Measurements on Ba2CoWO6 (Fm-3m) find a volume of 13.30 Å³/atom (diffraction). At the DFT (PBEsol) level, double perovskite Ba₂CoWO₆ shows a mean atomic volume of 12.9 A^3/atom.

At the PET-MAD-S 1.6 (machine-learned potential) level, Ag1 Ca1 Ga3 (Fmm2) shows a mean atomic volume of 20.1 A^3/atom.